Formula & Symmetry & lab value & Method & Result \\
\hline
ScTiFe4 & P-3m1 & - & PBE & average volume per atom 13.4 Å³ per atom \\
monoclinic ordered GeSe0.5S0.5 & Pm & GeSe0.5S0.5 (alloy, Pnma): smallest direct gap 1.38 eV (polarised absorption and photoreflectance) & HSE06 & calculated smallest direct gap 1.61 eV \\
V2Fe8C & Cmmm & - & r2SCAN & D_calc 7.30 g/cm³; cohesive energy (E_coh) 4.99 eV/atom; density of states at the Fermi level 0.512 per eV per atom \\
rhombohedral GeSbO3Br & R3m & - & HSE06 & calculated bandgap energy 4.97 eV \\
CeFe4As12 & Im-3 & - & r2SCAN & largest local moment 0.69 μ_B; μ0M 0.00 T; abs((N_↑ − N_↓)/(N_↑ + N_↓)) at EF 100 % \\
CsCr3As3 & P21/m & - & r²SCAN+rVV10 & D_calc 4.97 g/cm³; signed distance to the hull of all other phases (positive above) 105 meV atom⁻¹; cohesive energy (E_coh) 3.34 eV/atom; density of states at the Fermi level 0.31 per eV per atom \\
TaSiI3Cl5 & Pm & - & r²SCAN+rVV10 & average volume per atom 34.2 Å³ per atom \\
orthorhombic Cr2VO5 & Cmcm & - & r²SCAN+U & D_calc 4.48 g/cm³; signed distance to the hull of all other phases (positive above) 46 meV atom⁻¹ \\